Simulation summary

mBJ gives Ag<sub>2</sub>CO<sub>3</sub> (C2/m) (remark: doubtful) a hole mass (harmonic mean over directions) of 1.797 m_e.

GGA-PBE predicts that galena (PbS) has a volume of 27.0 Å³/atom. Measurements on it find a volume of 26.06 Å³/atom (250 K, diffraction).

RPBE gives NiSeSn (P2<sub>1</sub>3) (remark: doubtful: it includes the strain energy of another functional's geometry) a formation energy of -0.26 eV/atom.

GGA-PBE gives LaO<sub>6</sub>PbTi<sub>2</sub> (R32) a density of states within about 0.2 eV of the Fermi level of 0.290 states/eV per atom.

GGA-PBE predicts that HfO<sub>4</sub>W (P-42<sub>1</sub>m) has a formation energy of -2.51 eV/atom.

GGA-PBE gives Ge<sub>2</sub>NiSi<sub>2</sub>Ti (C2) (under 20 GPa pressure) a density of states within about 0.2 eV of the Fermi level of 0.536 states/eV per atom.

AM05 gives cubic perovskite BaMoO<sub>3</sub> ((110)-plane biaxial strain: +2%, cell clamped out of plane) (remark: doubtful: the k-mesh, or the interpolation on it, may be too coarse) a density of states within about 0.2 eV of the Fermi level of 0.395 states/eV per atom.

PET-OMat-S (machine-learned potential) gives RuPtPd$_{4}$Si$_{6}$ (I$\bar{4}$2m, #121) a formation energy of -0.20 eV/atom.

GGA-PBEsol gives AsIn<sub>7</sub>P<sub>6</sub> (R3m) a lattice constant a of 4.178 Å, a lattice constant c of 71.64 Å, a density of 4.896 g/cm³, a mean distance to the nearest neighbour of 2.551 Å, a shortest distance from P to its first shell of neighbours of 2.543 Å and a longest distance from P to its first shell of neighbours of 2.553 Å.

PET-OMat-S+D3(BJ) (machine-learned potential) gives PbBi6S10 (R-3m) a lowest optical phonon at the zone centre (negative if imaginary) of 14.38 cm⁻¹.

r²SCAN predicts that SbTe (P6<sub>3</sub>/mmc) (initially NiAs-type) has a density of states within about 0.2 eV of the Fermi level of 0.504 states/eV per atom and a mean Fermi velocity of 9.766 10⁵ m/s.

GGA-PBE gives BaRu2 (P6/mmm) a volume of 26.0 Å³/atom.

LDA gives ordered Sn<sub>0.25</sub>Si<sub>0.75</sub> (P3m1) a volume of 22.6 Å³/atom.

GGA-PBEsol gives In<sub>3</sub>Sn<sub>2</sub> (Fmmm) (under biaxial strain of +2.4% in the (001) plane) a lattice constant a of 4.485 Å, a lattice constant b of 4.894 Å, a lattice constant c of 23.88 Å, a density of 7.372 g/cm³, a mean distance to the nearest neighbour of 3.270 Å and a shortest distance from Sn to its first shell of neighbours of 3.265 Å.

GGA-PBEsol gives GeO<sub>6</sub>Si<sub>2</sub> (C222) ((001)-plane biaxial strain: -2.4%, cell clamped out of plane) (remark: doubtful) an energy relative to the unstrained cell of 13.88 meV/atom.

r²SCAN+D3(BJ) predicts that O<sub>2</sub>SnZn (P4mm) has a calculated band gap of 1.70 eV.

GGA-PBE predicts that hexagonal La<sub>2</sub>O<sub>2</sub>S (under biaxial strain of -0.75% in the (0001) plane) has a lattice constant a of 4.033 Å, a lattice constant c of 7.008 Å, a density of 5.752 g/cm³, a mean distance to the nearest neighbour of 2.541 Å, a shortest distance from S to its first shell of neighbours of 3.045 Å and a longest distance from S to its first shell of neighbours of 3.045 Å. Experiment gives unstrained La2O2S (P-3m1) a = 4.052 Å (powder XRD). Experiment gives unstrained La2O2S (hexagonal, P-3m1) a density of 5.75 g/cm³.

GGA-PBEsol gives F<sub>6</sub>NaSb (Fm-3m) (+0.8% uniaxial deformation along [110]) an electron effective mass of 0.91 m_e.

GGA-PBEsol gives RuO2 (Pa-3) a density of 7.909 g/cm³, a mean distance to the nearest neighbour of 1.972 Å, a lattice constant a of 4.817 Å and a shortest distance from Ru to another atom of 1.972 Å. Measurements on RuO2 (Pa-3) find a = 4.859 Å (time-of-flight neutron powder diffraction). Measurements on RuO2 (tetragonal, P42/mnm) find a density of 6.97 g/cm³ (relative density).

GGA-PBEsol gives Co<sub>6</sub>Ge<sub>6</sub>Ti (P6/mmm) (under biaxial strain of -3.6% in the (11-20) plane) a strain normal to the (11-20) plane of 2.817 %.

PET-OMat-S (machine-learned potential) predicts that ordered Co<sub>3</sub>Sn<sub>0.5</sub>Ge<sub>0.5</sub>C (P4/mmm) has an elastic constant C44 of 29.26 GPa.

GW (G₀W₀@PBE) predicts that ZB AsGa has a calculated smallest direct gap of 0.955 eV. Experimentally, AsGa (F-43m) has a band gap of 1.42 eV (298 K, direct).

HSE06 gives SnSi5Ge6 (Pmm2) (remark: doubtful: the step to a band edge, which was taken from another method's bands, may not hold here) a calculated smallest direct gap of 0.873 eV.

GGA-PBE gives Al<sub>6</sub>HfO<sub>12</sub>Sr (C2) ((001)-plane biaxial strain: +1.5%, cell clamped out of plane) (remark: doubtful) a hole mass (harmonic mean over directions) of 3.617 m_e.